{"compound": "beta-caesium lead bromide", "method": "DD-RSH-CAM", "calculated minimum direct band gap [eV]": 3.212}
{"compound": "C3H9In", "space_group": "P4_2/n", "system": "at 1.5 GPa", "expt.": "C3H9In (P42/n) at ambient pressure: volume 10.27 Å³/atom (100 K, diffraction)", "method": "rVV10", "cell volume per atom [Å³ per atom]": 8.9}
{"compound": "Zr3MoCo2Cu2", "space_group": "P4mm", "system": "on the lattice of Ti3MoCo2Cu2", "method": "PBEsol", "density of electronic states g(E) within roughly 0.2 eV on either side of the Fermi level [states/eV per atom]": 0.609, "Voigt–Reuss–Hill shear modulus [GPa]": 72.22, "E_Hill [GPa]": 199.6, "C11 [GPa]": 405.6, "C12 [GPa]": 192.6, "C13 [GPa]": 249.9}
{"compound": "lanthanum zirconium platinum germanide (LaZrPt2Ge2)", "space_group": "P-3m1", "method": "PBEsol", "density of electronic states g(E) within roughly 0.2 eV on either side of the Fermi level [states/eV per atom]": 0.495}
{"compound": "Ni2Mn", "space_group": "P-3m1", "method": "HSE06", "remark": "not the ground state", "calculated band gap E_g [eV]": 0.00}
{"compound": "C2As4O4Se3", "space_group": "C2/c", "method": "r²SCAN+D4", "remark": "doubtful", "mean clamped-ion dielectric constant": 4.982, "static refractive index n(0) averaged over directions": 2.232}
{"compound": "pyrite-type palladium diselenide", "method": "r²SCAN", "Voigt–Reuss–Hill shear modulus [GPa]": 15.81, "E_Hill [GPa]": 44.85, "C11 [GPa]": 100.5, "C12 [GPa]": 87.45, "C44 [GPa]": 28.21, "isotropic Poisson ratio (VRH)": 0.419}
{"compound": "Pd-Ni-Sn compound PdNi2Sn", "space_group": "P4/mmm", "method": "PBEsol+SOC", "density of electronic states g(E) within roughly 0.2 eV on either side of the Fermi level [states/eV per atom]": 0.593}
{"compound": "C18H10I2N2O4", "space_group": "P21/c", "method": "rVV10", "calculated band gap E_g [eV]": 0.00}
{"compound": "VS2H", "space_group": "R3m", "system": "on the lattice of NbS2H", "method": "LDA", "Voigt–Reuss–Hill shear modulus [GPa]": 25.97, "E_Hill [GPa]": 58.72, "C11 [GPa]": 138.5, "C12 [GPa]": 40.51, "C13 [GPa]": 0.17}
{"compound": "CoGe2 (cobalt digermanide)", "space_group": "Cmce", "method": "HSE06", "cell volume per atom [Å³ per atom]": 13.9}
{"compound": "Cs-Au-Bi compound Cs2AuBi", "space_group": "Cmcm", "system": "+1.5% biaxial strain in the (100) plane", "method": "HSE06", "distance from bismuth to the furthest atom in its first coordination sphere [Å]": 2.754, "(100) out-of-plane strain [%]": -0.661}